BLYP+D3(BJ) run on In4Ga2Se5S (P3m1, no. 156), +2.4% [1-100] uniaxial strain, lateral dimensions fixed (remark: doubtful: a control may not isolate what it is meant to, or may not be quite as described) finished: theoretical smallest direct gap = 0.382 eV
DFT (LDA) run on rock-salt indium(II) selenide finished: formation energy = -0.47 eV per atom; vs experiment: InSe (phase not stated): formation enthalpy -118 kJ/mol (298.15 K)
rev-vdW-DF2 run on SrPtGe3 (strontium platinum germanide) (I4mm, no. 107), (001) plane strained biaxially by -1.5% finished: density of states within about 0.2 eV of the Fermi level = 0.336 states/eV per atom, energy relative to the unstrained cell = 3.427 meV/atom, mean in-plane stress, positive in tension = -1.658 GPa
DFT-PBEsol run on ZrTiV3Pt (R3m) finished: density of states within about 0.2 eV of the Fermi level = 0.858 states/eV per atom
PET-OMAD-S (machine-learned potential) run on CdMg5S5Se (P3m1, no. 156) (remark: without LO-TO splitting) finished: highest zone-center phonon = 380 cm⁻¹
DFT-PBEsol run on Y3ScGa4O12 (Pm), on the lattice of Y3ScAl4O12 finished: theoretical band gap = 4.89 eV
WC run on NbRu5C4 (P4/mmm) (remark: doubtful) finished: density of states within about 0.2 eV of the Fermi level = 0.612 states/eV per atom
HISS+SOC run on Cu-Pb compound Cu6Pb (R-3m, no. 166) (remark: doubtful: it relaxed to a cell whose proportions differ from the given one's by over 8%) finished: theoretical band gap = 0.00 eV
HSEsol run on Pb2Sn2HgS5 (lead tin mercury sulfide) (Cm, no. 8), (001) plane strained biaxially by +1.5% finished: theoretical smallest direct gap = 1.028 eV
BEEF-vdW run on CoNi2 (P-3m1) finished: magnetic moment = 1.00 μB per atom
DFT-r2SCAN run on VSi2 (I4/mmm) finished: volume = 12.6 Å³ per atom; vs experiment: VSi2 (P6422): volume 12.82 Å³/atom (diffraction)
BEEF-vdW run on Ti-Pt-Cu compound TiPt9Cu2 (I4/mmm, no. 139), ordered I4/mmm structure with 67% unlike-atom pairs (remark: doubtful: it includes the strain energy of another functional's geometry) finished: formation energy = -0.33 eV per atom
LAK run on MgMnNi2N (magnesium manganese nickel nitride) (P4/mmm, no. 123) finished: magnetic moment = 0.80 μB per atom
DFT-r2SCAN run on Hf4CoP (hafnium cobalt phosphide) (P4/mcc, no. 124), ε_[001] = -0.75%, uniaxial (remark: doubtful) finished: energy relative to the unstrained cell = 0.637 meV/atom
evGW0@PBEsol run on HfGeN2O (Cc, no. 9), (001) plane strained biaxially by -1.5% finished: theoretical band gap = 5.04 eV
DFT-r2SCAN run on Mg3CdZn3O7 (magnesium cadmium zinc oxide) (R3m, no. 160), (0001) plane strained biaxially by -2.4% finished: strain normal to the (0001) plane = 1.724 %
MACE-MPA-0 (machine-learned potential) run on Rh-Li-Zn-Ga compound RhLiZnGa (Pm, no. 6), ε_[001] = +2.25%, uniaxial finished: energy relative to the unstrained cell = 2.588 meV/atom, uniaxial stress, positive in tension = 2.501 GPa
PET-OMAD-S+D3(BJ) (machine-learned potential) run on Cs4CdAs2 (cesium cadmium arsenide) (R-3m, no. 166) finished: lowest optical phonon at the zone centre (negative if imaginary) = 35.14 cm⁻¹
B3LYP run on In7PAs4Sb2 (R3m, no. 160) finished: theoretical band gap = 0.00 eV
HSE06+D3(BJ) run on NbW3S3Se5 (P3m1), at 1 GPa finished: theoretical band gap = 0.00 eV
DFT-HSE06 run on Pb2MgZnS4 (Pm) finished: formation energy = -0.83 eV per atom
SevenNet-l3i5 (machine-learned potential) run on Mn-Rh-Pt compound MnRhPt6 (I4/mmm, no. 139) finished: bulk modulus = 250 GPa
DFT-PBEsol run on MgZnPbMnO6 (R3, no. 146) (remark: doubtful) finished: hole mass (harmonic mean over directions) = 4.111 m_e
PBE0 run on Zn6S2SeTe3 (P3m1, no. 156) finished: theoretical smallest direct gap = 1.952 eV
DFT-r2SCAN run on PbB2Te4 (I422, no. 97) finished: hole mass (harmonic mean over directions) = 0.342 m_e, shear modulus (Hill average) = 19.11 GPa, Young's modulus (Hill average) = 48.60 GPa, elastic constant C11 = 48.69 GPa, elastic constant C12 = 27.56 GPa
DFT-HSE06 run on Pt2Si3 (platinum silicide) (P63/mmc, no. 194), at a pressure of 4 GPa finished: density of states within about 0.2 eV of the Fermi level = 0.201 states/eV per atom
MACE-MPA-0 (machine-learned potential) run on Pt-Ni compound Pt3Ni (P63/mmc, no. 194), at a pressure of 8 GPa finished: volume = 14.2 Å³ per atom
DFT-r2SCAN run on K-Tl compound K2Tl3 (I4/mmm, no. 139) finished: theoretical band gap = 0.00 eV
DFT (LDA) run on NaLiMnS2 (Cm) finished: largest spin moment on one atom = 3.913 μB
SCAN run on V-Sn compound VSn (I4/mmm, no. 139) finished: density of states within about 0.2 eV of the Fermi level = 0.777 states/eV per atom, mean Fermi velocity = 3.043 10⁵ m/s
DFT-HSE06 run on lanthanum tungsten nitride (C2/m, no. 12) finished: formation energy = -0.95 eV per atom
DFT-r2SCAN run on C7H10O5 (P1, no. 1) finished: theoretical band gap = 5.28 eV